First-principles data

formula & symmetry & system & theory & remark & result & expt. \\
\hline
W2NbS6 & - & 2D slab, uniaxial strain ε_xx = -2.4%, x ∥ shortest lattice vector & LDA & - & in-plane transverse strain 0.486 % & - \\
MoReS2Te2 & P3m1 & - & GGA-PBE & - & N(E) within ~0.4 eV of E_F 0.447 states/eV per atom & - \\
SbVSe4 & #187 & under biaxial strain of +3% in the (11-20) plane & LDA & - & N(E) within ~0.2 eV of E_F 0.426 states/eV per atom; spin polarization near E_F -22.32 %; maximum site-projected spin moment 1.197 μB & - \\
B1 thallium chloride & - & - & AM05 & - & hole effective mass m_h* harmonically averaged over directions 0.418 m_0 & TlCl (Pm-3m): hole mass 0.98 m_e (along perpendicular to [100], polaron mass, X point, perpendicular to 100, cyclotron resonance) \\
Al2InScS6 & #146 & - & GGA-PBEsol & - & m_e* 0.88 m_0 & - \\
CuCoLa2Sb4 & #115 & under biaxial strain of -0.75% in the (001) plane & WC & doubtful & maximum site-projected spin moment 0.907 μB & - \\
ceria (CeO2) & Fm-3m & - & PBE+D3(BJ) & without LO-TO splitting & maximum zone-center phonon frequency (no LO-TO splitting) 409 1/cm & highest zone-centre phonon 465 cm⁻¹ (fluorite) \\
Ni5Sc & #191 & [0001] axis strained uniaxially by -0.8% & GGA-PBE & - & N(E) within ~0.2 eV of E_F 0.981 states/eV per atom; spin polarization near E_F -28.54 %; maximum site-projected spin moment 0.399 μB; strain energy per atom 0.789 meV/atom; stress along the uniaxial loading direction (positive for tension) -2.291 GPa & - \\
Ga2AlNSb2 & I-4m2 & +2% biaxial strain in the (110) plane, other dimensions held & GGA-PBE & - & avg. NN distance r_NN 2.428 angstrom; distance from antimony to the closest atom in its first coordination shell 2.647 angstrom; distance from antimony to the furthest atom in its first coordination sphere 2.693 angstrom & - \\
AlInN2 & #156 & under biaxial strain of +1% in the (0001) plane & HSEsol & - & computed lowest direct bandgap 1.919 eV & Al0.5In0.5N (alloy, wurtzite, P63mc): optical gap 2.56 eV (film, sputtered on sapphire, degenerate n-type 10^20-10^21 cm-3, Burstein-Moss shifted) \\
CrPtO2 & #12 & - & SCAN & - & magnetization M 0.0 μB/atom & - \\
beta-antimony telluride & #12 & - & PBE+D3(BJ) & - & lattice parameter a 15.15 angstrom; unit-cell parameter b 4.242 angstrom; lattice constant c 9.627 angstrom; density ρ 6.745 g/cm^3; avg. NN distance r_NN 2.895 angstrom; cell angle beta (conventional cell) 94.64 degrees & Sb2Te3 (R-3m): density 6.29 g/cm³ (solid at its melting point) \\